Q: What does rev-vdW-DF2 give for a free-standing 2D crystal of MoSe2 (molybdenum(IV) selenide)?
A: The CBM depth below vacuum is 3.94 eV.

Q: What does RPBE give for hcp elemental cadmium (P63/mmc, hexagonal)?
A: The volume is 24.3 Å3/atom.
When it is measured, the volume is 21.59 Å³/atom (diffraction).

Task: estimate the rSCAN result for TaAl (P-6m2, hexagonal).
Answer: formation energy from the elements -0.22 eV atom⁻¹
As measured, TaAl (phase not stated) has a formation enthalpy of -19.2 kcal/mol, or -0.416 eV/atom (298 K).

Task: estimate the PBEsol result for InGaAlSb3 (P3m1) (remark: without LO-TO splitting).
Answer: maximum zone-center phonon frequency (no LO-TO splitting) 314 cm⁻¹

Task: estimate the PBE result for Ba3Sn2O7 (I4/mmm) (remark: doubtful: it includes the strain energy of another functional's geometry).
Answer: formation energy from the elements -2.17 eV atom⁻¹

Q: What does r2SCAN give for CoNiSi4 (R-3m, rhombohedral) (-2% biaxial strain parallel to (0001))?
A: The volume is 12.3 Å3/atom.

Q: What does PET-OMat-S (machine-learned potential) give for Co3PdSi4 (R3) (+1% biaxial strain in the (10-10) plane)?
A: The volume is 11.8 Å3/atom.

Task: estimate the PBEsol result for ordered MgSe0.75Te0.25 (P3m1, trigonal).
Answer: lowest q = 0 optical phonon frequency ν_opt (minus sign if imaginary) 32.72 cm⁻¹, average ε_∞ 5.013 and long-wavelength index of refraction (isotropic average) 2.239

Q: What does r2SCAN give for HfTa2MoC4 (R3m, rhombohedral) (under uniaxial strain of +1.5% in the [1-100] direction)?
A: The volume is 11.3 Å3/atom.

Q: What does MACE-MPA-0 (machine-learned potential) give for NaCa4AsO3 (P-6m2) (remark: without LO-TO splitting)?
A: The maximum zone-center phonon frequency (no LO-TO splitting) is 484 cm⁻¹.

Task: estimate the TPSS result for ordered Hf1.5Zr1.5N2O3 (Cm, monoclinic) (+1.5% shear deformation between [001] and [100]).
Answer: theoretical lowest direct bandgap 3.053 eV

Task: estimate the PBE result for ScInAlN3 (P3m1, trigonal) (+3.6% shear deformation between [1-100] and [0001]).
Answer: m_e* 0.48 m0

Task: estimate the r2SCAN+D3(BJ) result for GaAl3P3As (R3m) (+2.4% uniaxial strain along [0001]).
Answer: m_e* 0.33 m0

Task: estimate the rev-vdW-DF2 result for MoSn2S2Se4 (P-3m1) (at 1.5 GPa).
Answer: volume 22.2 Å3/atom

Q: What does PBEsol give for orthorhombic calcium dibromide (-2.4% biaxial strain parallel to (100))?
A: The hole conductivity effective mass (directional harmonic mean) is 0.895 m0, the strain energy per atom is 4.077 meV per atom and the mean in-plane normal stress in the tension-positive convention is -0.817 GPa.

Task: estimate the PBE+D3(BJ) result for Ag4SrCS (P-6m2, hexagonal).
Answer: density of electronic states g(E) within roughly 0.2 eV on either side of the Fermi level 0.210 states/eV per atom

Task: estimate the PET-MAD-S 1.6 (machine-learned potential) result for B5N2Sb2As (C2, monoclinic).
Answer: lowest q = 0 optical phonon frequency ν_opt (minus sign if imaginary) 91.25 cm⁻¹

Q: What does PBE give for Ag3Cu3Sn2 (Pm, monoclinic) (under uniaxial strain of +2% in the [001] direction) (remark: doubtful)?
A: The strain energy per atom is 1.236 meV per atom.

Q: What does PBEsol give for MgSO4 (Cmcm) (+1.6% uniaxial strain along [010])?
A: The volume is 11.2 Å3/atom.
In the lab, unstrained MgSO4 (Cmcm) shows a volume of 10.96 Å³/atom (4 K, diffraction).

Task: estimate the LDA result for ScB3N4 (Imm2) (on the lattice of AlB3N4).
Answer: density of electronic states g(E) within roughly 0.2 eV on either side of the Fermi level 0.198 states/eV per atom

Task: estimate the PBEsol result for Mg2CdCaSe4 (Cm, monoclinic) (+1% biaxial strain parallel to (001)).
Answer: m_e* 0.18 m0

Task: estimate the AM05 result for CoCdSi2As2 (R3m, rhombohedral).
Answer: density of electronic states g(E) within roughly 0.2 eV on either side of the Fermi level 0.553 states/eV per atom

Task: estimate the WC result for brownmillerite Sr2In2O5 (Ima2, orthorhombic) (under uniaxial strain of -3% in the [001] direction).
Answer: theoretical lowest direct bandgap 0.856 eV

Task: estimate the TPSS result for a free-standing 2D crystal of CoIrCl6 (ε_biax = +2.25% in plane).
Answer: theoretical lowest direct bandgap 1.054 eV

Q: What does PBEsol give for MnRh (Pm-3m, cubic) (remark: doubtful)?
A: The density of electronic states g(E) within roughly 0.2 eV on either side of the Fermi level is 0.753 states/eV per atom and the average v_F is 4.186 10⁵ m/s.

Task: estimate the PBE result for CoNiAl2 (P4/mmm, tetragonal).
Answer: density of electronic states g(E) within roughly 0.2 eV on either side of the Fermi level 0.513 states/eV per atom, average v_F 4.358 10⁵ m/s, spin polarisation of the electronic states near the Fermi level -6.42 % and largest on-site spin moment 0.613 Bohr magnetons

Q: What does PBE give for ordered ZnGa0.5Al1.5O4 (R-3m, rhombohedral)?
A: The m_e* is 0.32 m0.

Q: What does HSE06 give for NaLaBiI (P4/mmm)?
A: The theoretical lowest direct bandgap is 0.218 eV.

Q: What does PET-OMAD-S (machine-learned potential) give for Ti6CN5 (C2/m, monoclinic)?
A: The volume is 9.4 Å3/atom.

Task: estimate the PBEsol result for ordered Zr0.5Ti0.5O2 (P-4m2, tetragonal) (under 10 GPa) (remark: without LO-TO splitting).
Answer: maximum zone-center phonon frequency (no LO-TO splitting) 708 cm⁻¹
As measured, Zr0.5Ti0.5O2 (alloy, Pbcn) at ambient pressure has a highest zone-centre phonon of 799 cm⁻¹ (Raman spectroscopy).

Q: What does PET-OMat-S (machine-learned potential) give for Hf6NiSb2 (P-62m, hexagonal) (-0.5% biaxial strain parallel to (0001))?
A: The volume is 20.7 Å3/atom.

Q: What does PBE give for delafossite silver chromium dioxide (R-3m, rhombohedral)?
A: The magnetization M is 0.57 μB/atom.